Computed values

Compound; Symmetry; Case; measured; Method; Remark; Result
MnFeCo2Ni4; Pmm2; -0.5% biaxial strain in the (010) plane; -; PBE; -; V/N 11.2 Å³ per atom
GePbCSn; Pmm2, orthorhombic; -; -; PBE; -; "mass per unit volume 6.959 g/cm³; mean NN distance 2.392 Å; lattice parameter along the a axis 3.644 Å; unit-cell parameter b 4.292 Å; c-axis length 6.263 Å; average nearest-neighbor distance at the 2-coordinate Pb site 2.447 Å"
dicobalt germanide; Pnma, orthorhombic; -; "a = 5.02, b = 3.82, c = 7.26 Å (orthorhombic Co2Si-type, XRD, on the paper's own axes); Co2Ge (hexagonal, P63/mmc): density 8.91 g/cm³ (theoretical)"; PBEsol; -; "lattice parameter along the a axis 4.960 Å; unit-cell parameter b 3.779 Å; c-axis length 7.148 Å; mass per unit volume 9.443 g/cm³; mean NN distance 2.348 Å; smallest first-neighbour distance of cobalt 2.331 Å"
molybdenum disulphide; -; 2D sheet, uniaxial Δa/a_0 = +0.75%, with a the shortest lattice vector; -; PW91; without LO-TO splitting; highest phonon wavenumber at q = 0 (without LO–TO splitting) 455 cm⁻¹
LuTiCo11; Imm2; -; -; PBE; -; highest spin magnetic moment among all atomic sites 1.640 μB
ordered Ba0.5Sr0.5TiO3; Fm-3m, cubic; -3% strain applied along the [001] axis; -; PBE; -; "mass per unit volume 5.528 g/cm³; mean NN distance 2.136 Å; smallest first-neighbour distance of oxygen 1.935 Å; largest O–ligand distance in the first coordination shell 2.011 Å; ⟨ε_⊥⟩ 0.808 %"
TiBiRu2O6; R3, rhombohedral; -; -; PBE; -; "mass per unit volume 7.692 g/cm³; mean NN distance 2.028 Å; lattice parameter along the a axis 5.215 Å; c-axis length 15.26 Å; average nearest-neighbor distance at the 6-coordinate Ru site 2.111 Å"
WNbVSi6; P2, monoclinic; -2.4% strain applied along the [001] axis; -; SevenNet-l3i5 (machine-learned potential); -; V/N 13.7 Å³ per atom
Fe3Mn6GeSi2; P-3m1, trigonal; (0001)-plane biaxial strain: -2.25%; -; MACE-MPA-0 (machine-learned potential); -; V/N 11.0 Å³ per atom
Cu2ZnCrO4; C2221, orthorhombic; -; -; r²SCAN; -; highest spin magnetic moment among all atomic sites 2.000 μB
Ga6Al2TeSe7; P3m1; +0.5% biaxial strain in the (10-10) plane; -; SevenNet-l3i5+D3(BJ) (machine-learned potential); -; "elastic strain energy 0.197 meV/atom; avg. in-plane stress (+ = tension) 0.242 GPa"
ordered Zr0.5Ti0.5I4; C2, monoclinic; (100)-plane biaxial strain: -1.5%; -; r²SCAN+D3(BJ); -; "elastic strain energy 2.247 meV/atom; avg. in-plane stress (+ = tension) -0.590 GPa"
ordered Cd0.5Zn0.5O; Pmc21, orthorhombic; (010)-plane biaxial strain: +2.25%; -; PBEsol; -; "largest Cd–ligand distance in the first coordination shell 2.225 Å; ε_zz (z normal to the (010) plane) -2.901 %"
Ge2ZrSiO6; Pmm2, orthorhombic; -; -; SevenNet-0 (machine-learned potential); -; softest optical mode frequency at q = 0 (negative if unstable) -272.5 cm⁻¹
L10 PtZn; P4/mmm, tetragonal; -; -; PBE+SOC; -; "density of states within about 0.2 eV of the Fermi energy 0.231 states/eV per atom; ⟨v_F⟩ 10.59 10⁵ m/s"
fct PtFe; -; (110)-plane biaxial strain: -1.5%; -; MEAM (force field); not the ground state; "elastic strain energy 3.764 meV/atom; avg. in-plane stress (+ = tension) -3.155 GPa"
ordered Cd0.25Hg0.25Mg0.5Se; Pmm2, orthorhombic; -; -; r²SCAN; doubtful: it includes the strain energy of another functional's geometry; formation energy per atom -0.97 eV atom⁻¹
ordered KCl0.5Br0.5; R-3m, rhombohedral; (0001)-plane biaxial strain: -3%, cell clamped out of plane; -; vdW-DF2; -; calculated band gap 4.42 eV
alpha-NaFeO2-type SrHfN2; -; -; -; AM05; -; softest optical mode frequency at q = 0 (negative if unstable) 92.90 cm⁻¹
monoclinic cesium dihydrogen phosphate; P21/m, monoclinic; -4.5% strain applied along the [001] axis; -; WC; -; calculated band gap 5.46 eV
Al6TeSe3S2; -; 2D sheet; -; BLYP+D3; -; calculated band gap 2.08 eV
TiTaRuCu; F-43m, cubic; (001)-plane biaxial strain: -0.8%; -; PET-OMAD-S (machine-learned potential); -; "elastic strain energy -0.269 meV/atom; avg. in-plane stress (+ = tension) 0.367 GPa"
ordered AlTa0.5Nb0.5O4; Imm2, orthorhombic; -; -; PBE; -; electron band mass 1.46 mₑ
ordered HgS0.5Te0.5; P-4m2, tetragonal; +1% strain applied along the [001] axis; -; PBE+D4+SOC; -; "elastic strain energy 0.199 meV/atom; σ_uniaxial (tensile > 0) 0.212 GPa"
HfZr3O8; P-4m2; -; -; WC; -; calculated lowest direct bandgap 4.117 eV
MgHgCu3S5; R3m; -; -; PBEsol; -; V/N 19.3 Å³ per atom
MgCd4ZnS6; P3m1, trigonal; (10-10)-plane biaxial strain: +2.4%; -; r²SCAN; -; "hole conductivity effective mass (directional harmonic mean) 0.539 mₑ; elastic strain energy 7.248 meV/atom; avg. in-plane stress (+ = tension) 2.139 GPa"
ordered In0.25Ga0.75P; Amm2, orthorhombic; -; -; GFN1-xTB (tight binding); without LO-TO splitting; highest phonon wavenumber at q = 0 (without LO–TO splitting) 337 cm⁻¹
B2 nickel monosilicide; -; -; NiSi (Pnma): volume 12.09 Å³/atom (diffraction); PBE; -; V/N 11.4 Å³ per atom
germanium telluride; -; 2D sheet; -; LDA; -; softest optical mode frequency at q = 0 (negative if unstable) 58.04 cm⁻¹
ordered Na0.5Li0.5NbS3; R32, rhombohedral; -; -; SevenNet-0 (machine-learned potential); without LO-TO splitting; highest phonon wavenumber at q = 0 (without LO–TO splitting) 390 cm⁻¹
Y2OTe2; P-6m2; -2% uniaxial strain along [0001]; -; PBE; -; V/N 27.6 Å³ per atom